SnZnO2 (P4mm) by LDA (remark: doubtful) → hole mass (harmonic mean over directions) 0.837 m_e
gahnite (zinc aluminate), ε_biax = -2.4% in the (001) plane by PBEsol (remark: doubtful) → hole mass (harmonic mean over directions) 0.948 m_e
Zn3PSb (Pmm2, #25) by PBEsol → longest distance from Sb to its first shell of neighbours 2.720 Å
Cs2Cd2Cl3Br3 (Pmm2, #25) by PBEsol (remark: doubtful) → hole mass (harmonic mean over directions) 0.699 m_e
SnGe4Si (Imm2, #44), (001) plane strained biaxially by +2%, remaining dimensions unchanged by PBEsol → mean in-plane stress, positive in tension 2.713 GPa
PbAl2HfO6 (R32, #155) by PBEsol (remark: doubtful: it includes the strain energy of another functional's geometry) → energy of formation -2.66 eV/atom
In6Sn (C2/m, #12), ε_biax = -0.75% in the (001) plane by PBEsol → volume 25.5 Å³/atom
Be2Os (P63/mmc) by PBEsol → density of states within about 0.4 eV of the Fermi level 0.513 states/eV per atom
Sr2RuSnO6 (P4/mcc, #124) by PBE → density of states within about 0.4 eV of the Fermi level 0.332 states/eV per atom, spin polarisation near the Fermi level -59.07 %, largest spin moment on one atom 1.396 μB, energy relative to the I4/m order -3.779 meV/atom
Zn3GaPAs2 (P-6m2, #187) by r2SCAN → density 5.327 g/cm³, mean distance to the nearest neighbour 2.455 Å, lattice constant a 3.899 Å, lattice constant c 10.58 Å, mean distance from the Ga site to its 6 nearest neighbours 2.855 Å
W4SSe7 (P3m1, #156) by PBE+D3(BJ) → mean electron mass 0.50 m_e
TaV2MoSe6 (R3, #146) by PBE (remark: doubtful: the average over energy may be far from the value at the Fermi level itself, and can even change the other way) → spin polarisation near the Fermi level 15.79 %
MnGa4 (Im-3m, #229), ε_biax = +1.2% in the (001) plane by MACE-MPA-0 (machine-learned potential) → energy relative to the unstrained cell 2.166 meV/atom, mean in-plane stress, positive in tension 1.587 GPa
divanadium pentoxide (Pmmn, #59), under uniaxial strain of +2% in the [100] direction, other dimensions fixed by LDA → hole mass (harmonic mean over directions) 1.804 m_e, energy relative to the unstrained cell 4.203 meV/atom, uniaxial stress, positive in tension 6.000 GPa
Hf2TiNbN4 (R3m, #160), ε_biax = +1% in the (0001) plane by PBEsol → lattice constant a 3.139 Å, lattice constant c 30.20 Å, density 10.71 g/cm³, mean distance to the nearest neighbour 2.191 Å, shortest distance from Nb to its first shell of neighbours 2.207 Å, longest distance from Nb to its first shell of neighbours 2.225 Å
2H-gallium monophosphide by HSE06@PBE → computed smallest direct gap 2.032 eV; vs measured: GaP (P63mc): band gap 2.19 eV (nanostructure, film, 10 K, photoluminescence excitation)
beta-quartz beryllium difluoride by PBEsol → static permittivity 3.4
Mo2S3Te (Imm2, #44) by PET-OMat-S (machine-learned potential) (remark: doubtful: it includes the strain energy of another functional's geometry) → energy of formation -0.69 eV/atom
TaSbS5 (I4mm) by PBEsol (remark: doubtful) → volume 32.7 Å³/atom
Ta5VC6 (P-3m1, #164), under uniaxial strain of +3% in the [11-20] direction, other dimensions fixed by PBE → mean distance to the nearest neighbour 2.208 Å, shortest distance from C to its first shell of neighbours 2.154 Å, longest distance from C to its first shell of neighbours 2.275 Å
Na3In2Cl5 (C2/m, #12), fixed Na3Ag2Cl5 cell by PBE (remark: doubtful) → mean electron mass 0.66 m_e
La2Cu2Cr3O10 (I4/mmm, #139) by r2SCAN → largest spin moment on one atom 2.710 μB
tetragonal WSi2 (I4/mmm) by PBEsol → volume 13.4 Å³/atom; vs measured: volume 13.48 Å³/atom (diffraction)
W2Se3Te (Imm2), -1.5% biaxial strain in the (010) plane by PBE+D3(BJ) → computed band gap 0.78 eV
orthorhombic sodium borofluoride, ε_biax = +1% in the (100) plane by PBEsol → longest distance from F to its first shell of neighbours 1.406 Å, strain normal to the (100) plane -0.344 %
LuBiAl2O6 (P4/mmm) by r2SCAN → computed band gap 2.96 eV
rhombohedral lanthanum aluminium oxide, ε_biax = +1% in the (11-20) plane by PBE+D3(BJ) → computed band gap 3.45 eV; vs measured: unstrained LaAlO3 (perovskite, R-3c): band gap 5.6 eV
δ-TiH2 (Fm-3m) by LAK → density of states within about 0.2 eV of the Fermi level 0.557 states/eV per atom, mean Fermi velocity 1.956 10⁵ m/s, Drude plasma energy (mean over directions) 2.869 eV, resistivity times mean free path, ρλ (mean over directions) 11.28 10⁻¹⁶ Ω m²
NbWS2Se2 (P-6m2, #187), -1.5% axial strain in the [0001] direction by GFN1-xTB (tight binding) → volume 17.2 Å³/atom
Li2NiIn (F-43m, #216), ε_biax = -1.2% in the (111) plane by SevenNet-0 (machine-learned potential) → volume 15.0 Å³/atom
SrNi3Cr4O12 (Im-3) by PBE+U → net moment 0.10 μB/atom
PbGe (F-43m, #216) by MS2 → volume 31.1 Å³/atom